* rhombohedral FeLaO₃, at 7.5 GPa: DFT-LDA net magnetic moment 0.6 μB per atom [measured: FeLaO3 (orthorhombic perovskite, Pnma) at ambient pressure: saturation moment per atom = 0.0088 μB (single crystal, in a saturating field, weak ferromagnetic moment of canted antiferromagnet, bulk)]
* NbAs in I41md: CHGNet 0.3.0 (machine-learned potential) (remark: without LO-TO splitting) highest zone-center phonon frequency 172 cm⁻¹ [measured: highest zone-centre phonon = 275 cm⁻¹ (body-centred tetragonal, non-centrosymmetric (C4v), single crystal, 300 K, Raman spectroscopy)]
* AlTi₃C in Pm3̄m, #221, under uniaxial strain of +2.25% in the [110] direction: hybrid DFT (HSE06) theoretical band gap 0.0 eV
* Ga₄GeP₂Se in I4̄2m, #121: DFT (r2SCAN) lowest optical phonon at the zone centre (negative if imaginary) 87.80 cm⁻¹
* Sc₃MgO in Pm3̄m, #221: HSE12 lowest optical phonon at the zone centre (negative if imaginary) 219.1 cm⁻¹
* ZnRhPtTa in I4̄m2, #119: hybrid DFT (HSE06) theoretical band gap 0.0 eV
* HfInTe2 in R-3m, on the lattice of HfInSe2: DFT-LDA density of states within about 0.2 eV of the Fermi level 0.472 states/eV per atom, mean Fermi velocity 6.800 10⁵ m/s
* CoRuLaAs₂ in I4̄m2, #119, cell parameters taken from SrRuCoAs₂: DFT-LDA density of states within about 0.2 eV of the Fermi level 0.533 states/eV per atom
* Zn₄ScBa in Pmmm, #47: DFT (r2SCAN) lowest optical phonon at the zone centre (negative if imaginary) 76.71 cm⁻¹
* Sn₂Al₂Se₃S in Fmm2, #42: DFT (PBEsol) theoretical band gap 0.0 eV
* cubic PbBaO₃: DFT (r2SCAN) theoretical band gap 0.0 eV
* Ti5HfN6 in P-3m1: HISS density of states within about 0.4 eV of the Fermi level 0.307 states/eV per atom
* Ag₂ZnMg in Fm3̄m, #225: DFT (r2SCAN) density 7.652 g/cm³, mean distance to the nearest neighbour 2.782 Å, lattice constant a 6.424 Å, mean distance from the Zn site to its 8 nearest neighbours 2.782 Å [measured: a = 6.452 Å (diffraction)]
* Ga₄PAs₂Sb in R3m, #160: MACE-MPA-0 (machine-learned potential) (remark: without LO-TO splitting) highest zone-center phonon frequency 346 cm⁻¹
* Ga₄CdP₄S in R3m, #160: optB86b-vdW+U theoretical band gap 1.4 eV
* Ti₃Zr₃Ge₂As in P6̄2m, #189, +2% biaxial strain in (0001), no Poisson relaxation: PET-MAD-S 1.6 (machine-learned potential) lowest optical phonon at the zone centre (negative if imaginary) 110.9 cm⁻¹